La3SnN (Pm-3m): calculated and measured properties

Lattice constant a
- calculated, r²SCAN: 5.111 Å
- measured: 5.095 Å (X-ray powder diffraction)
- measured: 5.095 Å (cubic antiperovskite)